First-principles data

AgCuSb [F-43m, No. 216], (001) biaxial strain, ε = -1.5% | hybrid DFT (HSE06) | calculated band gap 0.00 eV
HfSSe [P3m1], at 1 GPa | HSE06+D3(BJ) | calculated band gap 0.81 eV
Sc2SbAsO6 [R3m], +1.6% biaxial strain in the (10-10) plane, other dimensions held | hybrid DFT (HSE06) | calculated band gap 5.15 eV
In<sub>2</sub>GaAsSb<sub>2</sub> [P3m1, No. 156], biaxially strained by +1.5% in the (0001) plane, cell otherwise fixed | DFT (r2SCAN) | calculated band gap 0.00 eV
Ta<sub>5</sub>Cr [C2/m, No. 12] | HSEsol | calculated band gap 0.00 eV
Ba<sub>2</sub>SrO<sub>3</sub> [Cmcm, No. 63], at a pressure of 4.5 GPa | TM | calculated band gap 2.47 eV
GaSe [R-3m, No. 166], constrained to the GaS lattice | r2SCAN+D3(BJ)-ATM | calculated band gap 1.46 eV [observed: unstrained GaSe (β): band gap = 2.1 eV (single crystal)]
Al<sub>7</sub>N<sub>2</sub>P<sub>4</sub>As [R3m, No. 160], constrained to the Ga<sub>7</sub>N<sub>2</sub>P<sub>4</sub>As lattice | DFT (r2SCAN) | calculated band gap 0.19 eV
chalcopyrite BeGeN<sub>2</sub>, (001) biaxial strain, ε = +1.6% | hybrid DFT (HSE06) | calculated band gap 4.34 eV [observed: unstrained BeGeN2 (Pmc21): band gap = 4.9 eV (powder, diffuse reflectance)]
Zr4CoCu [Cmmm] | HISS | calculated band gap 0.00 eV
CsRbTeF6 [P3], -0.5% biaxial strain in the (0001) plane | DFT (r2SCAN) | calculated band gap 5.23 eV
La<sub>4</sub>Pt<sub>4</sub>SbAs<sub>3</sub> [Imm2, No. 44] | HSEsol+SOC | calculated band gap 0.00 eV
ordered Ge<sub>0.75</sub>Si<sub>0.25</sub> [P-4m2, No. 115], at a pressure of 2 GPa | GFN1-xTB (tight binding) | calculated band gap 0.16 eV
Ge<sub>5</sub>SnS<sub>5</sub>Te [P3m1, No. 156] | PBE0-1/3 | calculated band gap 1.26 eV
InGa<sub>2</sub>N<sub>2</sub>As [P3m1, No. 156], (10-10) biaxial strain, ε = +2.4% | DFT (LDA) | calculated band gap 0.00 eV
Hg3Mg5S5Se3 [P3m1] | hybrid DFT (HSE06) | calculated band gap 1.15 eV
GaGeSb [R-3m, No. 166] | DFT (LDA) | calculated band gap 0.00 eV
Pd<sub>9</sub>AlIn<sub>2</sub> [Immm, No. 71], (001) biaxial strain, ε = +1.6% | HSEsol | calculated band gap 0.00 eV
LaCuTe [P4/nmm, No. 129], constrained to the LaAuTe lattice | HISS | calculated band gap 0.00 eV
ordered Ga<sub>0.625</sub>Al<sub>0.375</sub>N [R3m, No. 160] | HLE16 | calculated band gap 3.04 eV
B<sub>2</sub>Al<sub>4</sub>AsSb<sub>5</sub> [P3m1, No. 156], under +6.75% shear between [0001] and [1-100] | hybrid DFT (HSE06) | calculated band gap 0.40 eV
Sn<sub>6</sub>STe<sub>5</sub> [P-3m1, No. 164], at a pressure of 1 GPa | optB88-vdW | calculated band gap 0.00 eV
ordered BaS<sub>0.5</sub>Te<sub>0.5</sub> [P4/mmm, No. 123] | DD-RSH-CAM | calculated band gap 2.94 eV
Mg<sub>2</sub>ZnBN<sub>3</sub> [P6<sub>3</sub>/mmc, No. 194] | hybrid DFT (HSE06) | calculated band gap 2.05 eV
YSF [Pnma, No. 62] | hybrid DFT (HSE06) | calculated band gap 3.89 eV
LaNiGe<sub>2</sub> [R-3m, No. 166] | HSE12s | calculated band gap 0.00 eV
Ba<sub>2</sub>Pt<sub>2</sub>SnSbGe<sub>4</sub> [Amm2, No. 38] | hybrid DFT (HSE06) | calculated band gap 0.00 eV
K2Li2TiS4 [C222] | hybrid DFT (HSE06) | calculated band gap 3.44 eV
SiS [Cmc2<sub>1</sub>, No. 36], biaxially strained by +3% in the (010) plane, cell otherwise fixed | DFT (LDA) (remark: doubtful: the cell's symmetry or starting geometry may have kept it from a lower structure) | calculated band gap 0.00 eV
AuIn [P4/nmm] | OFR2 | calculated band gap 0.00 eV [observed: AuIn (phase not stated): band gap = 0 eV (a metal, no gap)]
Hf<sub>2</sub>VW [Fm-3m, No. 225], constrained to the Nb<sub>2</sub>VW lattice | hybrid DFT (HSE06) | calculated band gap 0.00 eV
K<sub>2</sub>Li<sub>2</sub>SSe [P4mm, No. 99] | mTASK | calculated band gap 6.64 eV